First-principles data

At the optB88-vdW level, trigonal La₃RhPt₂Sn₃ intermetallic (space group P31m) shows an electronic density of states near the Fermi level (within about 0.4 eV) of 0.432 states/eV per atom.
According to HSEsol, a substitutional Ga impurity at the As site in orthorhombic Y₄AsTe₃ (space group Cmmm) (1 out of 4) has an electronic density of states near the Fermi level (within about 0.4 eV) of 0.341 states/eV per atom.
At the HSE06 level, monoclinic FePdMnNi intermetallic (space group C2/m) shows an electronic density of states near the Fermi level (within about 0.4 eV) of 0.350 states/eV per atom, a spin polarisation of the electronic states near the Fermi level of -25.80 % and a highest spin moment of any atom of 3.818 μ_B.
According to BEEF-vdW, orthorhombic Ru₂Si (ruthenium silicide) (space group Pnma) has an electronic density of states near the Fermi level (within about 0.4 eV) of 0.805 states/eV per atom.
According to r2SCAN+rVV10, a neutral vacant Co site in tetragonal CoAl₂ intermetallic (space group P4/mmm) (24-atom host supercell) has an electronic density of states near the Fermi level (within about 0.4 eV) of 0.415 states/eV per atom.
At the r2SCAN level, a substitutional Ag impurity at the Ti site (site 1 of 2) in D024 TiPt₃ (space group P6₃/mmc) (1 out of 8) shows an electronic density of states near the Fermi level (within about 0.4 eV) of 0.540 states/eV per atom.
According to optB88-vdW, IrAgBi2O8 (space group P2/m) has an electronic density of states near the Fermi level (within about 0.4 eV) of 0.451 states/eV per atom.
According to LDA, a substitutional Mg impurity at the Sc site in tetragonal ScRhPt₂ intermetallic (space group P4/mmm) (1 out of 8) has an electronic density of states near the Fermi level (within about 0.4 eV) of 0.821 states/eV per atom.
At the HISS level, tetragonal Ru₃Pt₅ intermetallic (space group P4/mmm) shows an electronic density of states near the Fermi level (within about 0.4 eV) of 0.781 states/eV per atom.
At the r2SCAN+rVV10 level, Ga substituting for Sn in SnPtS2Te2 (space group P3m1) (25% Ga) shows an electronic density of states near the Fermi level (within about 0.4 eV) of 0.198 states/eV per atom.
According to rev-vdW-DF2, Hf substituting for Zr in ScZr2Al (space group P4/mmm) (12.5% Hf) has an electronic density of states near the Fermi level (within about 0.4 eV) of 0.957 states/eV per atom.
At the r2SCAN level, a substitutional Ge impurity at the Ga site in rhombohedral Ti₃GaC (titanium gallium carbide) (space group R3̄m) (1 out of 7) shows an electronic density of states near the Fermi level (within about 0.4 eV) of 0.666 states/eV per atom.
According to PBEsol, a neutral vacant O site (site 3 of 3) in tetragonal Sr₃Ta₂O₇ (strontium tantalum oxide) (space group I4/mmm) (24-atom host supercell) has an electronic density of states near the Fermi level (within about 0.4 eV) of 0.324 states/eV per atom.
At the HISS level, a substitutional Li impurity at the Pd site in cubic ErPdCu₄ intermetallic (space group F4̄3m) (1 out of 4) shows an electronic density of states near the Fermi level (within about 0.4 eV) of 0.371 states/eV per atom, a spin polarisation of the electronic states near the Fermi level of 6.03 %, a net spin magnetization integrated over the cell of 14.34 μ_B and a highest spin moment of any atom of 3.112 μ_B.
At the HSE06 level, monoclinic La₆NO₅ (space group C2/m) shows an electronic density of states near the Fermi level (within about 0.4 eV) of 0.342 states/eV per atom.
At the r2SCAN+rVV10 level, a substitutional Sb impurity at the As site (site 2 of 3) in orthorhombic La₂VRh₃As₄ (lanthanum vanadium rhodium arsenide) (space group C222) (1 out of 12) shows an electronic density of states near the Fermi level (within about 0.4 eV) of 0.463 states/eV per atom, a spin polarisation of the electronic states near the Fermi level of 9.24 %, a net spin magnetization integrated over the cell of 6.728 μ_B and a highest spin moment of any atom of 2.211 μ_B.
At the HSE03 level, Fe substituting for V in VMoRu (space group P4/nmm) (1 in 8) shows an electronic density of states near the Fermi level (within about 0.4 eV) of 0.548 states/eV per atom, a spin polarisation of the electronic states near the Fermi level of 8.73 %, a net spin magnetization integrated over the cell of 4.162 μ_B and a highest spin moment of any atom of 3.477 μ_B.
According to r2SCAN+rVV10, the neutral N interstitial in hexagonal Pt₃Ag intermetallic (space group P6̄m2) (36-atom host supercell) has an electronic density of states near the Fermi level (within about 0.4 eV) of 0.933 states/eV per atom.
According to HSE06, a neutral Nb-on-Si antisite in Nb5Fe4Si4 (space group I4/m) (26-atom cell) has an electronic density of states near the Fermi level (within about 0.4 eV) of 0.447 states/eV per atom.
According to HSE06, C substituting for B in tetragonal Fe2B (space group I4/mcm) (1 in 8) has an electronic density of states near the Fermi level (within about 0.4 eV) of 0.303 states/eV per atom, a spin polarisation of the electronic states near the Fermi level of -18.32 %, a net spin magnetization integrated over the cell of 41.95 μ_B and a highest spin moment of any atom of 2.900 μ_B.
At the MS-B86bl level, neutral interstitial Bi in rhombohedral InBi₂Te₄ (indium bismuth telluride) (space group R3̄m) (28-atom host supercell) shows an electronic density of states near the Fermi level (within about 0.4 eV) of 0.262 states/eV per atom.
According to PBEsol, cubic K₂HfNbO₆ (potassium hafnium niobium oxide) (space group Fm3̄m) has an electronic density of states near the Fermi level (within about 0.4 eV) of 0.487 states/eV per atom.
According to PBEsol, a neutral vacant Ag site (site 1 of 2) in tetragonal AuAg₃ intermetallic (space group I4/mmm) (32-atom host supercell) has an electronic density of states near the Fermi level (within about 0.4 eV) of 0.270 states/eV per atom.
At the TASK level, Co2FeSi (space group Fm-3m) shows an electronic density of states near the Fermi level (within about 0.4 eV) of 0.202 states/eV per atom, a spin polarisation of the electronic states near the Fermi level of 29.84 % and a highest spin moment of any atom of 3.176 μ_B. When Co2FeSi (Fm-3m) is measured, the ordered moment is 2.6 μB (L2_1 full Heusler, for Fe, 300 K, XMCD at L2).
According to HSE06, orthorhombic Sc₃Se (scandium selenide) (space group Cmcm) has an electronic density of states near the Fermi level (within about 0.4 eV) of 0.679 states/eV per atom.
At the r2SCAN level, a neutral vacant O site (5-fold site) in tetragonal Sc₄O₅ (scandium oxide) (space group I4/m) (36-atom host supercell) shows an electronic density of states near the Fermi level (within about 0.4 eV) of 0.323 states/eV per atom.
At the PBEsol level, a substitutional Al impurity at the Zn site in tetragonal AgZn₂MnS₄ (silver zinc manganese sulfide) (space group I4̄2m) (1 out of 8) shows an electronic density of states near the Fermi level (within about 0.4 eV) of 0.267 states/eV per atom, a spin polarisation of the electronic states near the Fermi level of 99.37 %, a net spin magnetization integrated over the cell of 17 μ_B and a highest spin moment of any atom of 3.685 μ_B.
At the HSE06 level, neutral interstitial Cu in orthorhombic Sr₂Au₃CuGa₄ intermetallic (space group C222) (30-atom host supercell) shows an electronic density of states near the Fermi level (within about 0.4 eV) of 0.341 states/eV per atom.
According to optB88-vdW, a substitutional Cl impurity at the Se site (site 2 of 4) in monoclinic TiHf₂TaSe₈ (titanium hafnium tantalum selenide) (space group P2/m) (1 out of 16) (remark: doubtful: a reported test of magnetic order or of stability may not show what is said of it) has an electronic density of states near the Fermi level (within about 0.4 eV) of 0.335 states/eV per atom.
According to LDA, P substituting for Se (site 1 of 7) in W3ReSe7Te (space group Pm) (14.3% P) (remark: doubtful: the average over energy may be far from the value at the Fermi level itself, and can even change the other way) has an electronic density of states near the Fermi level (within about 0.4 eV) of 0.088 states/eV per atom.
At the r2SCAN level, tetragonal Co₂NiAl intermetallic (space group P4/mmm) shows an electronic density of states near the Fermi level (within about 0.4 eV) of 0.702 states/eV per atom, a spin polarisation of the electronic states near the Fermi level of -60.80 % and a highest spin moment of any atom of 1.681 μ_B.
According to MS0, a substitutional Sn impurity at the Bi site (site 1 of 3) in orthorhombic HfZr₃Bi₄ intermetallic (space group Pmmn) (1 out of 16) has an electronic density of states near the Fermi level (within about 0.4 eV) of 0.578 states/eV per atom.